First-principles data

| compound | space group | case | method | remark | result | experimental value |
|---|---|---|---|---|---|---|
| Ge2BiSbS5 | Cm | - | mBJ | doubtful | theoretical electronic band gap 0.45 eV | - |
| Ti6SiSb | P-6m2 | 7.5 GPa | DFT-PBE | - | mean atomic volume 15.9 Å³ per atom | - |
| Ta2Cu | P4/mmm | - | PET-OMat-S (machine-learned potential) | without LO-TO splitting | highest optical phonon frequency at Γ 236 cm^-1 | - |
| HfPtSi | F-43m | - | DFT (r2SCAN) | - | hole eff. mass (directional harmonic avg.) 0.401 m0; G_VRH 74.53 GPa; VRH Young's modulus 196.1 GPa; elastic stiffness constant C11 251.6 GPa; elastic stiffness constant C12 139.9 GPa | - |
| akimotoite (magnesium metasilicate) | R-3 | -1% [0001] uniaxial strain | PET-OMat-S (machine-learned potential) | without LO-TO splitting | highest optical phonon frequency at Γ 769 cm^-1 | unstrained MgSiO3 (R-3): highest zone-centre phonon 802 cm⁻¹ (powder, 293 K, Raman spectroscopy) |
| PtMn3 | Pm-3m | in the PtNi3 lattice | DFT-PBEsol | - | total magnetic moment per atom 0.44 μB/atom | - |
| Cd4SSeTe2 | Pm | - | DFT-PBEsol | - | a-axis lattice constant 7.208 Å; cell length b 4.401 Å; lattice constant c 7.619 Å; ρ 5.605 g/cm3; mean nearest-neighbour distance 2.628 Å; lattice parameter β (conventional cell) 90.02 ° | - |
| Nb2Se8I | I422 | - | PET-OMat-S (machine-learned potential) | - | K0 15 GPa | - |
| vaesite (nickel disulphide) | - | - | MACE-MPA-0 (machine-learned potential) | - | mean atomic volume 14.7 Å³ per atom | volume 15.24 Å³/atom (135 K, diffraction) |
| ordered In0.5Ga0.5Te | - | 2D sheet | TPSS | doubtful | conduction band minimum below the vacuum level 3.98 eV | - |
| ordered InP0.25As0.75 | R3m | - | MACE-MPA-0 (machine-learned potential) | - | G_VRH 22.28 GPa; VRH Young's modulus 59.07 GPa; elastic stiffness constant C11 93.00 GPa; elastic stiffness constant C12 41.47 GPa; elastic stiffness constant C13 34.90 GPa; elastic stiffness constant C33 99.96 GPa | - |
| Cd3PbSe4 | Amm2 | on the lattice of Cd3PbS4 | DFT-PBEsol | doubtful: a control may not isolate what it is meant to, or may not be quite as described | theoretical electronic band gap 0.00 eV | - |
| Ga7AlP2As6 | R3 | +2.4% (0001) biaxial strain | PET-OMat-S+D3(BJ) (machine-learned potential) | - | elastic strain energy 10.54 meV/atom; mean biaxial stress (tension positive) 3.239 GPa | - |
| Cu2SnPAs | P4mm | - | PET-OMat-S (machine-learned potential) | - | mean atomic volume 20.0 Å³ per atom | - |
| niobium(V) bromide (NbBr5) | I4/m | - | r2SCAN+D3(BJ) | - | ρ 4.404 g/cm3; mean nearest-neighbour distance 2.502 Å; a-axis lattice constant 8.393 Å; lattice constant c 5.272 Å; average distance from the Br site to its first coordination shell 2.529 Å | NbBr5 (phase not stated): density 4.4 g/cm³ |
| ordered Mg0.5Zn0.5O | Cm | - | DFT (r2SCAN) | - | a-axis lattice constant 5.635 Å; cell length b 9.758 Å; lattice constant c 5.162 Å; ρ 4.271 g/cm3; mean nearest-neighbour distance 1.966 Å; lattice parameter β (conventional cell) 90.01 ° | - |
| Cd2MnZnS4 | Cm | - | MACE-MPA-0 (machine-learned potential) | without LO-TO splitting | highest optical phonon frequency at Γ 300 cm^-1 | - |
| WNi | P4/mmm | -0.8% (001) biaxial strain | rSCAN | - | theoretical electronic band gap 0.00 eV | - |
| cubic perovskite lanthanum iron oxide | - | - | PBEsol+U | - | total magnetic moment per atom 1.00 μB/atom | LaFeO3 (orthorhombic perovskite, Pnma): saturation moment per atom 0.0088 μB (single crystal, in a saturating field, weak ferromagnetic moment of canted antiferromagnet, bulk) |
| dipalladium silicide (Pd2Si) | Fm-3m | +1.5% (001) biaxial strain | PET-OMat-S (machine-learned potential) | without LO-TO splitting | highest optical phonon frequency at Γ 300 cm^-1 | - |
| LuYIn2O6 | Imm2 | - | DFT (r2SCAN) | - | hole eff. mass (directional harmonic avg.) 1.337 m0 | - |
| BST 50/50 (BaSrTi2O6) | P4/mmm | - | rev-vdW-DF2 | doubtful | hole eff. mass (directional harmonic avg.) 1.136 m0 | - |
| VSnS4 | Cmmm | 1.5 GPa | AM05 | - | mean atomic volume 20.3 Å³ per atom | - |
| ThPb | R-3m | - | DFT (r2SCAN) | - | average vF 5.143 10⁵ m/s; energy difference ΔE with respect to the I41/amd phase 83.83 meV/atom | - |